At the DFT-r2SCAN level, Mg1 Se2 Sn1 in P4/nmm, tetragonal shows a unit-cell edge length a of 4.129 angstrom, a unit-cell edge length c of 22.93 angstrom, a crystal density of 5.113 g/cm^3 and a nearest-neighbor distance averaged over all atoms of 2.726 angstrom.

According to DFT-r2SCAN, pyrochlore Lu2Mn2O7 (at 4 gigapascals) has a unit-cell edge length a of 9.760 angstrom, a crystal density of 8.171 g/cm^3, a nearest-neighbor distance averaged over all atoms of 1.953 angstrom and a ⟨d⟩ from the Mn site to its 6 NNs of 1.893 angstrom. When Lu2Mn2O7 (Fd-3m) at ambient pressure is measured, a = 9.827 Å.

According to DFT-r2SCAN, As1 Na6 P1 S8 in Pm, monoclinic (uniaxial strain ∥ [001]: +1%) has a unit-cell edge length a of 6.703 angstrom, a lattice constant b of 8.476 angstrom, a unit-cell edge length c of 7.396 angstrom, a crystal density of 1.977 g/cm^3, a nearest-neighbor distance averaged over all atoms of 2.327 angstrom and a minimum first-shell distance around P of 2.037 angstrom.

At the DFT-r2SCAN level, Pd4AuCuSn4 in Pm (+3.6% uniaxial strain along [010]) shows a unit-cell edge length a of 5.497 angstrom, a lattice constant b of 4.619 angstrom, a unit-cell edge length c of 7.547 angstrom, a crystal density of 10.06 g/cm^3, a nearest-neighbor distance averaged over all atoms of 2.650 angstrom and a minimum first-shell distance around Pd of 2.568 angstrom.

According to HSE06+D3, cyclohexaselenium (Se) (at 1.5 gigapascals) (remark: doubtful: two programs disagree under rev-vdW-DF2) has a unit-cell edge length a of 11.07 angstrom, a nearest-neighbor distance averaged over all atoms of 2.347 angstrom, a minimum first-shell distance around Se of 2.347 angstrom and a longest Se–neighbour distance in the first coordination sphere of 2.347 angstrom. Measurements on Se (rhombohedral Se6 (cyclohexaselenium), R-3) at ambient pressure find a = 11.362, c = 4.429 Å (293 K, X-ray diffraction).

At the DFT-r2SCAN level, Ni1 Pt1 in Amm2, orthorhombic (uniaxial strain ∥ [001]: +1%) shows a unit-cell edge length a of 4.308 angstrom, a lattice constant b of 7.928 angstrom, a unit-cell edge length c of 4.686 angstrom, a crystal density of 15.80 g/cm^3, a nearest-neighbor distance averaged over all atoms of 2.577 angstrom and a minimum first-shell distance around Pt of 2.559 angstrom.

At the DFT-HSE06 level, Sn2 Te3 in P1, triclinic (+0.5% (001) biaxial strain) shows a unit-cell edge length a of 6.538 angstrom, a lattice constant b of 6.627 angstrom, a unit-cell edge length c of 9.426 angstrom, a crystal density of 6.076 g/cm^3, a nearest-neighbor distance averaged over all atoms of 2.875 angstrom and a minimum first-shell distance around Sn of 2.921 angstrom.

According to DFT-r2SCAN, C2 N1 Y6 in C2/m, monoclinic (+1.5% (010) biaxial strain) has a unit-cell edge length a of 16.11 angstrom, a lattice constant b of 3.565 angstrom, a unit-cell edge length c of 7.419 angstrom, a crystal density of 4.612 g/cm^3, a nearest-neighbor distance averaged over all atoms of 2.465 angstrom and a minimum first-shell distance around Y of 2.453 angstrom.

According to DFT-r2SCAN, pyrite-type PbO2 (uniaxial strain ∥ [111]: +2%) has a unit-cell edge length a of 5.394 angstrom, a crystal density of 10.13 g/cm^3, a nearest-neighbor distance averaged over all atoms of 2.192 angstrom, a minimum first-shell distance around Pb of 2.183 angstrom, a longest Pb–neighbour distance in the first coordination sphere of 2.228 angstrom and a mean strain normal to the load axis of -0.560 %. Experimentally, unstrained PbO2 (P42/mnm) has a density of 9.4 g/cm³ (298 K).

According to DFT-PBEsol, Ag3 Co1 Sc4 in P4/mmm, tetragonal (uniaxial strain ∥ [001]: +3.6%) has a unit-cell edge length a of 3.173 angstrom, a unit-cell edge length c of 14.48 angstrom, a crystal density of 6.407 g/cm^3, a nearest-neighbor distance averaged over all atoms of 2.850 angstrom, a minimum first-shell distance around Co of 2.704 angstrom and a longest Co–neighbour distance in the first coordination sphere of 2.704 angstrom.

According to DFT-HSE06, Hg1 Mg1 Se3 Te1 Zn2 in Cm, monoclinic (-3% (001) biaxial strain) has a unit-cell edge length a of 8.146 angstrom, a lattice constant b of 8.200 angstrom, a unit-cell edge length c of 7.471 angstrom, a crystal density of 5.717 g/cm^3, a nearest-neighbor distance averaged over all atoms of 2.522 angstrom and a minimum first-shell distance around Mg of 2.553 angstrom.

At the DFT-r2SCAN level, CsPbI3 in Cmcm shows a unit-cell edge length a of 4.782 angstrom, a lattice constant b of 15.85 angstrom, a unit-cell edge length c of 12.41 angstrom, a crystal density of 5.091 g/cm^3, a nearest-neighbor distance averaged over all atoms of 3.375 angstrom and a minimum first-shell distance around Cs of 3.887 angstrom.

At the DFT-HSE06 level, chalcopyrite CdSiAs2 in I-42d, tetragonal (at 2 gigapascals) shows a unit-cell edge length a of 5.865 angstrom, a unit-cell edge length c of 10.83 angstrom, a crystal density of 5.176 g/cm^3, a nearest-neighbor distance averaged over all atoms of 2.413 angstrom, a minimum first-shell distance around As of 2.343 angstrom and a longest As–neighbour distance in the first coordination sphere of 2.625 angstrom. In experiments on CdSiAs2 (chalcopyrite, I-42d) at ambient pressure, a = 5.884, c = 10.882 Å (298 K) and the density is 5.12 g/cm³ (298 K, X-ray).

According to DFT-r2SCAN, Ge1 Hf1 O8 Si2 in P3, trigonal has a unit-cell edge length a of 5.279 angstrom, a unit-cell edge length c of 9.248 angstrom, a crystal density of 3.239 g/cm^3, a nearest-neighbor distance averaged over all atoms of 1.650 angstrom, a minimum first-shell distance around Hf of 1.924 angstrom and a longest Hf–neighbour distance in the first coordination sphere of 1.936 angstrom.

According to DFT-PBEsol, Cd2 Mg1 Se4 Zn1 in P-42m, tetragonal has a unit-cell edge length a of 5.944 angstrom, a unit-cell edge length c of 5.921 angstrom, a crystal density of 5.003 g/cm^3 and a nearest-neighbor distance averaged over all atoms of 2.516 angstrom.

At the DFT-r2SCAN level, Al1 B1 Ga4 N6 in R3, rhombohedral shows a unit-cell edge length a of 5.320 angstrom, a unit-cell edge length c of 14.98 angstrom, a crystal density of 5.435 g/cm^3 and a nearest-neighbor distance averaged over all atoms of 1.783 angstrom.

According to DFT-r2SCAN, Al10 Co3 Ni1 Ti2 in Amm2, orthorhombic (uniaxial strain ∥ [010]: +0.8%) has a unit-cell edge length a of 5.491 angstrom, a lattice constant b of 5.538 angstrom, a unit-cell edge length c of 14.31 angstrom, a crystal density of 4.587 g/cm^3, a nearest-neighbor distance averaged over all atoms of 2.475 angstrom and a minimum first-shell distance around Al of 2.383 angstrom.

At the HSE06+D3 level, Hf3 S8 Zr1 in R-3m, rhombohedral shows a unit-cell edge length a of 7.259 angstrom, a unit-cell edge length c of 18.42 angstrom, a crystal density of 5.234 g/cm^3 and a nearest-neighbor distance averaged over all atoms of 2.535 angstrom.

According to DFT-r2SCAN, Cd5 S1 Te6 Zn2 in Cm, monoclinic has a unit-cell edge length a of 14.79 angstrom, a lattice constant b of 4.475 angstrom, a unit-cell edge length c of 13.45 angstrom, a crystal density of 5.585 g/cm^3, a nearest-neighbor distance averaged over all atoms of 2.651 angstrom and a β angle of the conventional unit cell of 95.44 degrees.

According to DFT-r2SCAN, Ta3W2Mo3 in Pmmm (+1% biaxial strain in the (001) plane) has a unit-cell edge length a of 4.571 angstrom, a lattice constant b of 4.591 angstrom, a unit-cell edge length c of 6.374 angstrom, a crystal density of 14.88 g/cm^3, a nearest-neighbor distance averaged over all atoms of 2.781 angstrom and a minimum first-shell distance around Mo of 2.774 angstrom.

According to PBE+U, C1 Eu1 Pt2 in P6_222, hexagonal has a unit-cell edge length a of 5.490 angstrom and a unit-cell edge length c of 7.879 angstrom.

According to DFT-PBEsol, FeCoPtNi in Pmmm (-0.5% biaxial strain in the (001) plane) has a unit-cell edge length a of 3.565 angstrom, a lattice constant b of 3.590 angstrom, a unit-cell edge length c of 3.703 angstrom, a crystal density of 12.91 g/cm^3, a nearest-neighbor distance averaged over all atoms of 2.530 angstrom and a minimum first-shell distance around Fe of 2.530 angstrom.

According to r2SCAN+D3(BJ), C16H11ClO in P1, triclinic (-1% (001) biaxial strain) has a unit-cell edge length a of 3.783 angstrom, a lattice constant b of 6.368 angstrom, a unit-cell edge length c of 12.20 angstrom, a crystal density of 1.488 g/cm^3, a nearest-neighbor distance averaged over all atoms of 1.168 angstrom and a minimum first-shell distance around Cl of 1.735 angstrom. When C16H11ClO (P1) is measured, a = 3.865, b = 6.523, c = 12.17 Å (single crystal, 100 K, single-crystal X-ray diffraction, on the paper's own axes).

According to HSE06+D3, Ti4SnS10 in C2/m (+3.6% biaxial strain in the (001) plane) has a unit-cell edge length a of 13.64 angstrom, a lattice constant b of 3.570 angstrom, a unit-cell edge length c of 13.18 angstrom, a crystal density of 3.266 g/cm^3, a nearest-neighbor distance averaged over all atoms of 2.403 angstrom and a minimum first-shell distance around Ti of 2.340 angstrom.

At the r2SCAN+rVV10 level, Hf1 S3 Te1 V1 in P3m1, trigonal (+3% (0001) biaxial strain) shows a unit-cell edge length a of 3.677 angstrom, a unit-cell edge length c of 12.07 angstrom, a crystal density of 5.323 g/cm^3, a nearest-neighbor distance averaged over all atoms of 2.532 angstrom, a minimum first-shell distance around Te of 2.809 angstrom and a longest Te–neighbour distance in the first coordination sphere of 2.809 angstrom.

According to DFT-r2SCAN, As3 B4 Ga1 P1 Sb1 in P1, triclinic has a unit-cell edge length a of 5.024 angstrom, a lattice constant b of 6.104 angstrom, a unit-cell edge length c of 6.117 angstrom, a crystal density of 5.207 g/cm^3, a nearest-neighbor distance averaged over all atoms of 2.089 angstrom and a minimum first-shell distance around Sb of 2.276 angstrom.

According to DFT-r2SCAN, S1 Sc2 Te1 in R3m, rhombohedral (+2% (10-10) biaxial strain) has a unit-cell edge length a of 3.796 angstrom, a unit-cell edge length c of 20.60 angstrom, a crystal density of 4.758 g/cm^3, a nearest-neighbor distance averaged over all atoms of 2.687 angstrom, a minimum first-shell distance around Te of 2.963 angstrom and a longest Te–neighbour distance in the first coordination sphere of 3.024 angstrom.

According to DFT-r2SCAN, Nb1 O4 Y1 in P-4m2, tetragonal has a unit-cell edge length a of 3.571 angstrom, a unit-cell edge length c of 5.395 angstrom, a crystal density of 5.935 g/cm^3 and a nearest-neighbor distance averaged over all atoms of 2.093 angstrom. As measured, Nb1 O4 Y1 (C2/c) has a density of 5.52 g/cm³.

According to DFT-r2SCAN, La2 Os1 Rh1 Si4 in Amm2, orthorhombic (uniaxial strain ∥ [100]: +2%) has a unit-cell edge length a of 4.216 angstrom, a lattice constant b of 4.247 angstrom, a unit-cell edge length c of 17.18 angstrom, a crystal density of 7.376 g/cm^3, a nearest-neighbor distance averaged over all atoms of 2.604 angstrom and a minimum first-shell distance around Os of 2.396 angstrom.

According to DFT-HSE06, Ag1 As1 I6 Li2 in R-3, rhombohedral (at 2 gigapascals) has a unit-cell edge length a of 7.112 angstrom, a unit-cell edge length c of 20.21 angstrom, a crystal density of 5.391 g/cm^3, a nearest-neighbor distance averaged over all atoms of 2.857 angstrom, a minimum first-shell distance around I of 2.832 angstrom and a longest I–neighbour distance in the first coordination sphere of 2.985 angstrom.

According to DFT-r2SCAN, Al4 Pt2 Ti1 W1 in Pmm2, orthorhombic (-1% (001) biaxial strain) has a unit-cell edge length a of 3.825 angstrom, a lattice constant b of 3.976 angstrom, a unit-cell edge length c of 7.882 angstrom, a crystal density of 10.11 g/cm^3, a nearest-neighbor distance averaged over all atoms of 2.653 angstrom and a minimum first-shell distance around Pt of 2.609 angstrom.

At the DFT-r2SCAN level, Ca6Mg2CN in P4/mmm shows a unit-cell edge length a of 5.091 angstrom, a unit-cell edge length c of 10.13 angstrom, a crystal density of 1.992 g/cm^3, a nearest-neighbor distance averaged over all atoms of 2.730 angstrom, a minimum first-shell distance around Mg of 3.582 angstrom and a longest Mg–neighbour distance in the first coordination sphere of 3.601 angstrom.